{"compound": "trigonal ZrMoSe3Te", "space_group": "P3m1, No. 156", "system": "shear strain of +4.5% between the [1-100] and [0001] directions", "method": "MS2", "calculated electronic band gap [eV]": 0.00}
{"compound": "ZrPt2Ag", "space_group": "P4/mmm", "method": "r2SCAN+SOC", "calculated electronic band gap [eV]": 0.00}
{"compound": "monoclinic Na2NiZnO4", "space_group": "P2/m, No. 10", "system": "+2.4% [100] uniaxial strain", "method": "PBEsol+DMFT", "calculated electronic band gap [eV]": 0.00}
{"compound": "spinel CdIn2O4", "system": "-1% [001] uniaxial strain", "method": "HSE06", "calculated electronic band gap [eV]": 2.55}
{"compound": "K2ScH5", "space_group": "P4/mmm", "system": "on the lattice of K2AlH5", "method": "LDA", "calculated electronic band gap [eV]": 1.22}
{"compound": "Ti4Co3Cu", "space_group": "Pmmm", "system": "+1.5% shear strain between [100] and [010]", "method": "vdW-DF2", "calculated electronic band gap [eV]": 0.00}
{"compound": "Cs2SrOsO6", "space_group": "Fm-3m", "system": "on the lattice of Rb2SrOsO6", "method": "HSE06", "calculated electronic band gap [eV]": 2.31}
{"compound": "orthorhombic SrCaZnAs2", "space_group": "Cmc2_1, No. 36", "system": "biaxially strained by +1.6% in the (100) plane, cell otherwise fixed", "method": "DD-r2SCANH", "calculated electronic band gap [eV]": 1.55}
{"compound": "hexagonal BaF2", "space_group": "P-62m, No. 189", "method": "LDA", "calculated electronic band gap [eV]": 6.31, "expt.": "BaF2 (Fm-3m): band gap = 10.6 eV (probably a direct gap, at 298 K, by two-photon absorption)"}
{"compound": "N3Cl", "space_group": "Cmc21", "system": "at 4 GPa", "method": "GW (G0W0 from PBE)", "calculated electronic band gap [eV]": 4.90}
{"compound": "Cs2SrZn2SeS3", "space_group": "Cm", "method": "GW (G0W0 from r2SCAN)", "calculated electronic band gap [eV]": 3.87}
{"compound": "monoclinic Ca4O3F2", "space_group": "C2/m, No. 12", "method": "HSE06", "calculated electronic band gap [eV]": 5.65}
{"compound": "tetragonal BaVO2H", "space_group": "P4/mmm, No. 123", "method": "PBEsol", "calculated electronic band gap [eV]": 0.00}
{"compound": "rhombohedral LiScAlBiO6", "space_group": "R3, No. 146", "method": "r2SCAN", "calculated electronic band gap [eV]": 1.77}
{"compound": "monoclinic Na2ZnPbSeS3", "space_group": "Cm, No. 8", "method": "LDA", "calculated electronic band gap [eV]": 0.15}
{"compound": "cubic MgTiIrIn", "space_group": "F-43m, No. 216", "method": "LDA", "calculated electronic band gap [eV]": 0.86}
{"compound": "tetragonal MoIr2CuAl4", "space_group": "P4mm, No. 99", "method": "LDA (VWN)", "calculated electronic band gap [eV]": 0.00}
{"compound": "BaCuNiGa", "space_group": "R3m", "system": "on the lattice of BaIrNiGa", "method": "LDA", "calculated electronic band gap [eV]": 0.00}
{"compound": "cubic SiF3", "space_group": "Fm-3m, No. 225", "method": "DD-RSH-CAM", "calculated electronic band gap [eV]": 8.39}
{"compound": "orthorhombic Ru7Al", "space_group": "Fmm2, No. 42", "method": "BLYP", "calculated electronic band gap [eV]": 0.00}
{"compound": "Ag2Ga2SeSTe2", "space_group": "P1", "method": "LDA", "calculated electronic band gap [eV]": 0.25}
{"compound": "monoclinic Zr2TaSe4Te2", "space_group": "C2/m, No. 12", "method": "HSE06", "calculated electronic band gap [eV]": 0.00}
{"compound": "cubic ScNiAs", "space_group": "F-43m, No. 216", "system": "in the ScPdAs lattice", "method": "HSE06", "calculated electronic band gap [eV]": 0.66}
{"compound": "tetragonal ZrOTe", "space_group": "P4/nmm, No. 129", "method": "HSE06", "calculated electronic band gap [eV]": 1.39}
{"compound": "monoclinic Sn3Se2Te", "space_group": "C2/c, No. 15", "system": "in the Pb3Se2Te lattice", "method": "HSE06", "calculated electronic band gap [eV]": 0.23}
{"compound": "HP3-SiS2", "system": "shear strain of +3.38% between the [110] and [001] directions", "method": "HSE12", "calculated electronic band gap [eV]": 4.54}
{"compound": "rhombohedral CdGaSbTe", "space_group": "R3m, No. 160", "method": "HSE06", "calculated electronic band gap [eV]": 0.60}
{"compound": "HfTiSi2O8", "space_group": "C222", "system": "-2.25% uniaxial strain along [010]", "method": "DD-PBE0", "calculated electronic band gap [eV]": 4.78}
{"compound": "orthorhombic Tl4InP3S3", "space_group": "Pmm2, No. 25", "method": "HSE06", "calculated electronic band gap [eV]": 0.58}
{"compound": "AlSb", "method": "evGW0@r2SCAN", "calculated electronic band gap [eV]": 1.99, "expt.": "band gap = 1.6 eV"}
{"compound": "tetragonal BeCdO2", "space_group": "I-42d, No. 122", "system": "at 4.5 GPa", "method": "TPSSh", "calculated electronic band gap [eV]": 2.39}
{"compound": "tetragonal CoPdNi2N", "space_group": "P4/mmm, No. 123", "method": "OFR2", "calculated electronic band gap [eV]": 0.00}